CsCl-type iron monosilicide, under biaxial strain of +3% in the (001) plane by PET-MAD-S 1.6 (machine-learned potential) (remark: without LO-TO splitting) → ω_max(Γ) 312 1/cm [experimental value: unstrained FeSi (cubic B20, P213): highest zone-centre phonon 436 cm⁻¹ (Raman scattering)]
Nb2LuLaO8 (space group Cm), under biaxial strain of +2% in the (001) plane by PBEsol (remark: without LO-TO splitting) → ω_max(Γ) 849 1/cm
B19 MoIr (space group Pmma), -2% biaxial strain in the (001) plane by PBEsol → electronic density of states near the Fermi level (within about 0.2 eV) 0.685 states/eV per atom, Fermi velocity averaged over the Fermi surface 5.579 10⁵ m/s, ΔE vs. the undeformed cell 27.93 meV per atom, average of the two in-plane principal stresses (tension taken as positive) -15.99 GPa
Zn3CdMg2Te6 (space group P3m1) by LDA → electronic density of states near the Fermi level (within about 0.4 eV) 0.406 states/eV per atom
omega-elemental iron by r2SCAN → mass density 7.545 g/cc, average nearest-neighbor distance ⟨dNN⟩ 2.402 Å, cell parameter a 4.210 Å, unit cell dimension c 2.402 Å, d_avg (Fe site to first-shell neighbours) 2.613 Å [experimental value: Fe (α, Im-3m): density 7.87 g/cm³]
CsK4H5 (space group C2/m) by PET-MAD-S 1.6 (machine-learned potential) → formation enthalpy -0.26 eV per atom
Pb2SiGe3 (space group Cm) by LDA → formation enthalpy 0.18 eV per atom
Ba6ZrSe6S2 (space group I4/mmm) by HSE06+BSE → Eb (lowest direct exciton) 0.492 eV, energy of the first bright exciton 2.311 eV
GaCdNi (space group Amm2) by LDA → formation enthalpy -0.16 eV per atom
Sn3Pb3SeS5 (space group Cm), under biaxial strain of +0.75% in the (100) plane by HSE06 → computed lowest direct band-gap energy E_dir 1.325 eV, ΔE vs. the undeformed cell 0.510 meV per atom, average of the two in-plane principal stresses (tension taken as positive) 0.380 GPa
Al4Sc3YGe4 (space group Cm) by r2SCAN-L → formation enthalpy -0.61 eV per atom
AgNi2VS4 (space group P-42m) by HSE06 (remark: without LO-TO splitting) → ω_max(Γ) 451 1/cm
ordered Sn0.75Ge0.25O (space group R3) by r2SCAN → cell volume per atom 17.2 Å^3/atom
alpha-yttrium trialuminide by r2SCAN → ρph(300 K) in the ab plane 23.79 micro-ohm cm, ρc (phonon-limited, 300 K) 9.612 micro-ohm cm, electron-phonon coupling constant λ 0.268, conduction-electron mean free path at 300 K 12.29 nm
MoNb3W4 (space group Cm), (001) biaxial strain, ε∥ = +1.5%, ε⊥ = 0 by PET-MAD-S 1.6 (machine-learned potential) → ΔE vs. the undeformed cell 9.659 meV per atom, average of the two in-plane principal stresses (tension taken as positive) 5.997 GPa
ordered Hg0.25Mg0.75Te (space group Amm2), ε_[001] = +2%, uniaxial by r2SCAN+D4 → ΔE vs. the undeformed cell 0.948 meV per atom, σ (uniaxial, tension positive) 0.465 GPa
TiS (titanium monosulphide) (space group I4_1md) by r2SCAN (remark: without LO-TO splitting) → ω_max(Γ) 378 1/cm
In2NP (space group R3m) by r2SCAN → softest optical mode frequency at q = 0 (negative if unstable) 42.33 1/cm
AgCaSi3 (space group I4mm) by PET-MAD-S 1.6 (machine-learned potential) → formation enthalpy -0.12 eV per atom
ordered W2.5Mo0.5Al (space group P-4m2) by mBEEF → computed bandgap energy 0.00 eV
Ba2AuN (space group R-3m) by PBEsol → formation enthalpy -0.55 eV per atom
CdBeGe2P4 (space group I-4) by LDA → hole effective mass (harmonic mean over directions) 0.217 m0
Ta2VIr3Rh3Zn3 (space group Imm2) by AM05 (remark: doubtful: it includes the strain energy of another functional's geometry) → ΔE_mix vs. I-4m2 TaIrRhZn and I-4m2 VIrRhZn 1.760 meV per atom
Cu2HfCa (space group P4/mmm) by r2SCAN → electronic density of states near the Fermi level (within about 0.2 eV) 0.680 states/eV per atom, Fermi velocity averaged over the Fermi surface 3.773 10⁵ m/s, orientationally averaged unscreened plasma frequency 4.241 eV, ħω_p,ab 4.909 eV, intraband plasma frequency ωp (E ∥ c) 2.401 eV, direction-averaged ρλ 13.38 10⁻¹⁶ Ω m²